DFT results

Sn2Ge9Si5 [R3m] by DFT-r2SCAN → formation enthalpy 0.07 eV/atom
rhombohedral BaP<sub>2</sub>Ti [R-3m] by OFR2 → formation enthalpy -1.05 eV/atom
orthorhombic Ag<sub>2</sub>Cs<sub>2</sub>MgS<sub>4</sub>Zn [C222] by DFT-r2SCAN → 50th-percentile optical transition energy 6.384 eV
Hf2Si [P-62m] by RPA@r²SCAN → formation enthalpy -0.63 eV/atom [experiment: Hf2Si (I4/mcm): formation enthalpy = -190 kJ/mol (298 K)]
cubic Co<sub>2</sub>InZr [Fm-3m] by OFR2 → DOS within ~0.2 eV of E<sub>F</sub> 0.399 states/eV per atom, mean Fermi velocity ⟨v<sub>F</sub>⟩ 3.808 10⁵ m/s, spin polarization ratio near the Fermi energy 73.10 %, maximum atom-resolved spin moment 0.706 μ_B
ZrGeO4 [Cmmm] by SevenNet-0+D3(BJ) (machine-learned potential) → K<sub>0</sub> 205 GPa [experiment: ZrGeO4 (I41/a): bulk modulus = 238 GPa (high-pressure angle-dispersive powder X-ray diffraction)]
tetragonal N<sub>2</sub>SrZr [I-42d], pressurized to 6 GPa by DFT-r2SCAN → conduction-band effective mass 0.72 m_e
Hf2IrPdSi2 [Pmn21] by DFT-r2SCAN → ρ<sub>calc</sub> 12.45 g/cc, average distance from each atom to its closest neighbor 2.542 Å